{"formula": "orthorhombic MoCo2 intermetallic", "sg": "Cmcm", "xc": "DFT-r2SCAN", "mean atomic volume [Å^3/atom]": 12.3}
{"formula": "monoclinic Ho4Pd10Ga21 intermetallic", "sg": "C2/m", "xc": "DFT-r2SCAN", "mean atomic volume [Å^3/atom]": 16.8}
{"formula": "orthorhombic calcium nickel germanide CaNiGe", "sg": "Pnma", "xc": "DFT-r2SCAN", "magnetic moment per atom [μB per atom]": 0.00}
{"formula": "MoBe4Cd3Sn8P16", "sg": "I-4", "xc": "DFT-r2SCAN", "ρ_calc [g/cc]": 4.43, "energy of cohesion [eV per atom]": 3.40}
{"formula": "rhombohedral calcium gallium iodide CaGa2I6", "sg": "R-3", "xc": "r2SCAN+rVV10", "ρ_calc [g/cc]": 4.30, "decomposition energy ΔE_d (compound minus competing phases) [meV per atom]": 27, "energy of cohesion [eV per atom]": 2.83}
{"formula": "orthorhombic Sb2Se2S", "sg": "Pnma", "xc": "r2SCAN+rVV10", "enthalpy of formation [eV per atom]": -0.29}
{"formula": "Ca32Ti7MoN32", "sg": "P1", "xc": "r2SCANh", "calculated bandgap energy [eV]": 0.63}
{"formula": "monoclinic SrGeSe2", "sg": "P21/c", "xc": "r2SCAN+rVV10", "mean atomic volume [Å^3/atom]": 28.1}
{"formula": "monoclinic Al2PbGe2O8", "sg": "P21/c", "xc": "r2SCAN+rVV10", "magnetic moment per atom [μB per atom]": 0.00}
{"formula": "orthorhombic titanium vanadium oxide Ti2VO4(311)", "sg": "Fdd2", "xc": "DFT-r2SCAN", "E_surf [J/m2]": 1.46}
{"formula": "La4Pt3Si", "sg": "Pmm2", "xc": "r2SCAN+rVV10", "magnetic moment per atom [μB per atom]": 0.00}
{"formula": "Ti7GeO16", "sg": "Pc", "case": "(011) surface", "xc": "DFT-r2SCAN", "E_surf [J/m2]": 1.13}
{"formula": "Ca3Al2O6", "sg": "I4/mmm", "xc": "DFT-r2SCAN", "enthalpy of formation [eV per atom]": -3.26, "experiment": "Ca3Al2O6 (Pa-3): formation enthalpy -861 kcal/mol (298 K)"}
{"formula": "monoclinic FeNaAs2O7", "sg": "C2", "xc": "r2SCAN+U", "magnetic moment per atom [μB per atom]": 0.00}
{"formula": "monoclinic Cd11PdC12N24", "sg": "C2/m", "xc": "B3LYP", "enthalpy of formation [eV per atom]": 0.13}
{"formula": "orthorhombic hafnium copper silicide Hf2CuSi4", "sg": "Cmcm", "xc": "DFT-r2SCAN", "G-modulus [GPa]": 100, "Young's modulus [GPa]": 242}
{"formula": "CrVO4-type VPO4(010)", "xc": "r2SCAN+U", "E_surf [J/m2]": 0.95}
{"formula": "tetragonal Au4Al intermetallic", "sg": "I4/m", "xc": "DFT-r2SCAN", "ρ_calc [g/cc]": 16.03, "decomposition energy ΔE_d (compound minus competing phases) [meV per atom]": 47, "energy of cohesion [eV per atom]": 3.62, "D(E_F) [per eV per atom]": 0.27, "experiment": "Au4Al (cubic, P4132): density 16.2 g/cm³"}
{"formula": "cubic titanium tin telluride TiSn15Te16", "sg": "Im-3m", "xc": "r2SCAN+rVV10", "remark": "the magnetic order is undecided", "highest magnetic moment on any atom [Bohr magnetons]": 1.64, "magnetic polarization J [T]": 0.02, "magnitude of the spin polarisation P at the Fermi energy [%]": 42, "ferromagnetic stabilization energy relative to the lowest competing magnetic order [meV per magnetic atom]": 0.0}
{"formula": "hexagonal lithium silver aluminum oxide LiAg7Al8O16", "sg": "P-6m2", "xc": "DFT-HSE06", "calculated bandgap energy [eV]": 3.12}
{"formula": "orthorhombic vanadium chromium carbide V2Cr2C3", "sg": "Cmcm", "case": "non-spin-polarized", "xc": "DFT-r2SCAN", "ρ_calc [g/cc]": 6.28, "energy of cohesion [eV per atom]": 5.83, "D(E_F) [per eV per atom]": 0.626}
{"formula": "orthorhombic ReSn7Cd8Cu16Te16S16", "sg": "Fmm2", "xc": "r2SCAN+rVV10", "remark": "the magnetic order is undecided", "highest magnetic moment on any atom [Bohr magnetons]": 0.47, "magnetic polarization J [T]": 0.01, "ferromagnetic stabilization energy relative to the lowest competing magnetic order [meV per magnetic atom]": -1}
{"formula": "triclinic V6TaBiSr4O22", "sg": "P1", "xc": "DFT-r2SCAN", "G-modulus [GPa]": 35, "Young's modulus [GPa]": 91}
{"formula": "cubic silver zinc fluoride Ag3Zn4F12", "sg": "Im-3", "xc": "r2SCAN+rVV10", "G-modulus [GPa]": 31, "Young's modulus [GPa]": 84}
{"formula": "tetragonal ordered Ag2Mg0.875Hg0.125GeO4", "sg": "I-4", "xc": "DFT-r2SCAN", "calculated bandgap energy [eV]": 0.55}
{"formula": "NdTaO4", "sg": "P2/c", "xc": "DFT-r2SCAN", "STH level depth [eV]": 1.86, "E_ST (hole) [eV]": 0.53}
{"formula": "rock-salt CrN", "sg": "Fm-3m", "xc": "DFT-HSE06", "calculated bandgap energy [eV]": 1.47}
{"formula": "ilmenite NaSbO3", "sg": "R-3", "xc": "DFT-HSE06", "mean atomic volume [Å^3/atom]": 13.1, "experiment": "volume 12.92 Å³/atom (diffraction)"}
{"formula": "tetragonal In2CdGeAs4", "sg": "I-42m", "xc": "HSE06+D3", "magnetic moment per atom [μB per atom]": 0.00}
{"formula": "trigonal titanium vanadium aluminum nitride Ti3VAl2N2", "sg": "P3m1", "xc": "DFT-r2SCAN", "B_0 [GPa]": 163}
{"formula": "orthorhombic bismuth gallium telluride BiGaTe", "sg": "Pnma", "xc": "r2SCAN+rVV10", "ρ_calc [g/cc]": 7.20, "decomposition energy ΔE_d (compound minus competing phases) [meV per atom]": 24, "energy of cohesion [eV per atom]": 2.95}
{"formula": "triclinic barium scandium chromium fluoride Ba8ScCr7F40", "sg": "P1", "xc": "r2SCAN+U", "calculated band gap including spin-orbit coupling [eV]": 4.05}